Within r²SCAN+rVV10, the orthorhombic Ge1 Pb2 Pd2 (0 1 0) surface (space group Cmc2$_{1}$) is found to have a surface energy per unit area of 0.41 J m⁻².
the cubic Os1 Pa1 (1 1 0) surface (space group Pm-3m) was studied in PBE, where its surface energy per unit area equals 1.06 J m⁻².
As measured, LaP (Fm-3m) has a volume of 27.34 Å³/atom (diffraction). Within PBE, rock-salt LaP (space group Fm-3m) is found to have a volume per atom of 27.7 Å³ per atom.
Within r²SCAN, orthorhombic Ge1 Si1 Zr1 (space group Cmcm) is found to have a magnetic moment of 0.00 μB per atom.
Within r²SCAN+rVV10, the cubic Ir1 Ra2 (1 1 1) surface (space group Fm-3m) is found to have an electron work function of 2.22 eV.
Within r²SCAN+rVV10, the cubic Rh1 Th1 (3 1 0) surface (space group Pm-3m) is found to have a surface energy per unit area of 1.33 J m⁻².
Within r²SCAN, tetragonal Cu2 Er1 Ga2 (space group I4/mmm) is found to have an enthalpy of formation of -0.46 eV atom⁻¹.
monoclinic K2 Na2 O5 W1 (space group C2/c) (element: Na, temperature: 600, vacancies: 2) was studied in PET-MAD, by classical dynamics (remark: an upper limit), where its log10 of the Na tracer diffusion coefficient (or its upper bound) at 600 K with 2% Na vacancies, from MD with a universal interatomic potential equals -7.66 cm²/s and its base-10 logarithm of the sodium ion conductivity (or its upper limit) at 600 K with 2% vacancies on the sodium sublattice from molecular dynamics using a universal machine-learning potential equals -3.10 S/cm.